| Compound | Symmetry | Method | Result | measured |
|---|---|---|---|---|
| bridgmanite (MgSiO3) | Pnma | HSE06 | computed energy band gap 7.95 eV | MgSiO3 (enstatite, Pbca): band gap = 8.8 eV (300 K, normal-incidence specular reflectance) |
| zinc-blende AlAs | - | DD-RSH-CAM with spin-orbit coupling | offset of the lowest direct gap above the band gap calculated with DD-RSH-CAM 0.86 eV | - |
| orthorhombic BiWAsO₆ | Amm2, no. 38 | HSE06 | computed minimum direct band gap 3.78 eV; crystallographic density D_x 7.32 g/cm^3; energy relative to competing phases 20 meV/atom | - |
| orthorhombic Mg₂TaN₃ | Cmc2₁, no. 36 | Boltzmann equation in the hybrid HSE06 | off-diagonal fraction κ_OD/κ_L at 300 K from phonon Boltzmann transport at the HSE06 level 0.48 %; ratio of κ_L along the most conductive direction to that along the least conductive at 300 K (Boltzmann transport, HSE06) 1.19; smallest principal value of the lattice thermal conductivity tensor at 300 K (HSE06) 30.3 W m⁻¹ K⁻¹; mean relative phonon linewidth at 300 K (BTE, HSE06) 0.64 %; average κ_L at 300 K (HSE06, BTE) 32.51 W m⁻¹ K⁻¹ | - |
| CuGa3As2Se2 | P-4m2 | Boltzmann equation in the hybrid HSE06 | off-diagonal fraction κ_OD/κ_L at 300 K from phonon Boltzmann transport at the HSE06 level 1.00 %; ratio of κ_L along the most conductive direction to that along the least conductive at 300 K (Boltzmann transport, HSE06) 1.88; min. principal κ_L (300 K, BTE, HSE06) 6.10 W m⁻¹ K⁻¹; mean relative phonon linewidth at 300 K (BTE, HSE06) 1.20 %; average κ_L at 300 K (HSE06, BTE) 9.69 W m⁻¹ K⁻¹; HSE06 mean lattice thermal conductivity κ_lat at 300 K including boundary scattering in 20 nm grains 2.5 W m⁻¹ K⁻¹ | - |
| Fe9O10 | P-1 | r2SCAN+U with independent particles and r2SCAN+U's gap, at long wavelengths | static birefringence Δn (IPA) 0.241; index of refraction n(λ → ∞) at the independent-particle level 2.40 | - |
| Mg3HgTe4 | P-43m | G0W0 with spin-orbit coupling | computed energy band gap 2.20 eV | - |
| tetragonal AgCd₂InSe₄ | I-42m, no. 121 | r²SCAN | r2SCAN Boltzmann-transport lattice thermal conductivity κ_l along the best-conducting direction at 300 K 2.04 W m⁻¹ K⁻¹ | - |
| monoclinic GeAsTe₃ | P2₁/m, no. 11 | r2SCAN+rVV10 | net magnetization 0.00 μ_B/atom | - |
| orthorhombic Ga₂AlN₃ | Cmc2₁, no. 36 | r²SCAN | computed minimum direct band gap 3.20 eV | Ga2AlN3 (alloy, P63mc): band gap = 4.09 eV (film, photoluminescence peak) |
| tetragonal YIn(PO₄)₂ | I-4m2, no. 119 | r²SCAN | net magnetization 0.00 μ_B/atom | - |
| cubic Sc₄Ge₃ | I-43d, no. 220 | HSE06 | net magnetization 0.00 μ_B/atom | - |
| alpha-Bi₂O₂(SeO₃) | - | DD-r2SCANH with spin-orbit coupling | difference between the lowest direct and fundamental band gaps (E_dir − E_g) in DD-r2SCANH 0.08 eV | - |
| orthorhombic Hf₂AlGe₃ | Amm2, no. 38 | the bands' velocities (r2SCAN, with PBEsol's spin-orbit correction) | plasma energy ħω_p calculated with r2SCAN, including any SOC shift 3.73 eV | - |
| orthorhombic Li₄Ti₂O₅(010) surface | Cmmm, no. 65 | r²SCAN | specific surface energy 0.81 J m⁻² | - |
| Sr3Sc(BO3)3 | R-3 | r²SCAN | r2SCAN Boltzmann-transport lattice thermal conductivity κ_l along the best-conducting direction at 300 K 2.34 W m⁻¹ K⁻¹ | - |